{"compound": "aluminium monoselenide (AlSe)", "system": "2D sheet, ε_biax = -2% in plane", "method": "WC", "computed electronic band gap [eV]": 1.99}
{"compound": "Mn3As2O8", "space_group": "P-1", "method": "r²SCAN", "remark": "not the ground state", "V/N [A^3/atom]": 12.9, "measured": "Mn3As2O8 (P21/c): volume = 13.01 Å³/atom (293 K, diffraction)"}
{"compound": "tetragonal Cd2 Cu1 Ga1 S4", "space_group": "I-42m", "method": "PET-MAD-S 1.6+D3(BJ) (machine-learned potential)", "ΔHf [eV atom⁻¹]": -0.79}
{"compound": "B2 scandium monophosphide", "method": "PET-OMat-S (machine-learned potential)", "ΔHf [eV atom⁻¹]": -0.94, "measured": "ScP (Fm-3m): formation enthalpy = -343 kJ/mol (298 K, Knudsen effusion at 1767-2209 K)"}
{"compound": "monoclinic As4 Se5", "space_group": "P21/m", "method": "r2SCAN+D3(BJ)", "ΔHf [eV atom⁻¹]": -0.10}
{"compound": "Cu2MgSiSSe3", "space_group": "Cm", "method": "HSE06", "computed lowest direct band-gap energy E_dir [eV]": 2.245, "median optical transition energy [eV]": 6.564}
{"compound": "Ni4In", "space_group": "Imma", "method": "HSE06", "computed electronic band gap [eV]": 0.00}
{"compound": "monoclinic S6 Se2 Sn3 Ti1", "space_group": "C2", "method": "r²SCAN", "CBM effective mass [m₀]": 0.47}
{"compound": "Na3VTe4", "space_group": "I-43m", "method": "PET-OMAD-S (machine-learned potential)", "V/N [A^3/atom]": 29.2}
{"compound": "MoIr2Co", "space_group": "Ama2", "system": "+1% uniaxial strain along [100]", "method": "PBEsol", "DOS within ~0.2 eV of EF [states/eV per atom]": 0.781, "degree of spin polarisation around EF [%]": 1.09, "largest atomic spin magnetic moment [μB]": 0.138, "E_strain [meV atom⁻¹]": 2.167, "stress along the uniaxial loading direction (positive for tension) [GPa]": 5.110}
{"compound": "Rb2AgBr7", "space_group": "I4/mmm", "method": "MS1", "mh* (harmonic average over directions) [m₀]": 0.655}
{"compound": "elpasolite cesium sodium scandium chloride", "method": "PET-OMat-S (machine-learned potential)", "Voigt–Reuss–Hill shear modulus [GPa]": 10.68, "Young's modulus E in the Hill approximation [GPa]": 26.85, "elastic constant C11 [GPa]": 33.52, "elastic constant C12 [GPa]": 10.84, "elastic constant C44 [GPa]": 10.27, "νH": 0.257}